Ag3InGa2Te6 (space group C2) / r2SCAN+D3(BJ)-ATM / energy of mixing from AgGaTe2 and AgInTe2 in the P-4m2 structure: -1.497 meV/atom
tetragonal Ge2C3 (space group #119), on the lattice of Si2C3 / HSE / calculated smallest direct gap: 1.778 eV
monoclinic Zn7Se2Te5 (space group #12) / GGA-PBEsol / volume: 23.6 Å³ per atom
hexagonal Ta3Ti2CN4 (space group #187) / PET-OMat-S (machine-learned potential) / shear modulus (Hill average): 148.9 GPa / Young's modulus (Hill average): 380.1 GPa / elastic constant C11: 532.3 GPa / elastic constant C12: 153.8 GPa / elastic constant C13: 122.0 GPa / elastic constant C33: 702.4 GPa
rhombohedral strontium hafnate (space group #148), -1% biaxial strain in the (0001) plane / GGA-PBEsol / static dielectric constant: 12.8 [experiment: unstrained SrHfO3 (orthorhombic perovskite, Pnma): static permittivity = 26.2 (300 K, parallel-plate capacitance)]
orthorhombic CaCdO2 (space group #62) / GGA-PBEsol (remark: without LO-TO splitting) / highest zone-center phonon frequency: 578 cm⁻¹
tetragonal Ba2TeO (space group #123) / GW (G₀W₀@r2SCAN) / calculated band gap: 1.66 eV [experiment: Ba2TeO (P4/nmm): optical gap = 2.93 eV (for light polarised perpendicular to c, at an unstated temperature, by optical absorption, on a thin flake of a single crystal)]
tetradymite-type Hf2PTe2 / rVV10 / volume: 25.4 Å³ per atom
dhcp palladium, +1.6% uniaxial strain along [11-20], other dimensions held / r²SCAN / mean distance to the nearest neighbour: 2.765 Å / shortest distance from Pd to its first shell of neighbours: 2.765 Å / longest distance from Pd to its first shell of neighbours: 2.800 Å
tetragonal La2InGe (space group #123) / SCAN+rVV10 (remark: doubtful) / mean Fermi velocity: 3.736 10⁵ m/s
tetragonal Mg3Cu2In (space group #123) / SG4 / density of states within about 0.2 eV of the Fermi level: 0.331 states/eV per atom
hexagonal lithium peroxide (space group #189), +1% uniaxial strain along [1-100] / PET-OMAD-S (machine-learned potential) / volume: 8.1 Å³ per atom [experiment: unstrained LiO (P63/mmc): volume = 8.47 Å³/atom (diffraction)]
orthorhombic InGaAlP3 (space group #20) / GGA-PBEsol / longitudinal speed of sound in a polycrystal: 5.925 km/s / transverse speed of sound in a polycrystal: 3.317 km/s / elastic Debye temperature: 393.4 K
tetragonal SrPtPdGa2 (space group #119) / GGA-PBEsol / volume: 19.3 Å³ per atom
tetragonal Sr2AuO4 (space group #139) / GGA-PBEsol (remark: without LO-TO splitting) / highest zone-center phonon frequency: 652 cm⁻¹
VRh7 (space group Fm-3m) / HSE / density of states within about 0.2 eV of the Fermi level: 0.812 states/eV per atom